How well do first-principles methods describe Hg2P2Se6 (C2/c)?

### Density
| source | value | notes |
|---|---|---|
| r2SCAN+D3(BJ) | 6.104 g/cm³ | calculated |
| r2SCAN | 5.54 g/cm³ | calculated |
| PBE | 5.3 g/cm³ | calculated |
| r2SCAN+rVV10 | 6.11 g/cm³ | calculated |
| r2SCAN+D4 | 6.03 g/cm³ | calculated |
| HSE06+D3 | 6.37 g/cm³ | calculated |
| measured | 6.05 g/cm³ | monoclinic, directly measured, not X-ray |

### Volume
| source | value | notes |
|---|---|---|
| PBE+D3(BJ) | 24.91 Å³/atom | calculated |
| HSE06+D3 | 24.42 Å³/atom | calculated |
| r2SCAN+D4 | 25.8 Å³/atom | calculated |
| r2SCAN+D3(BJ) | 25.49 Å³/atom | calculated |
| PBE | 29.37 Å³/atom | calculated |
| r2SCAN | 26.97 Å³/atom | calculated |
| r2SCAN+rVV10 | 25.48 Å³/atom | calculated |
| measured | 25.06 Å³/atom | diffraction |

### Bulk modulus
| source | value | notes |
|---|---|---|
| r2SCAN+rVV10 | 25.7 GPa | calculated |
| measured | 29.7 GPa | synchrotron powder XRD in a diamond anvil cell at room temperature |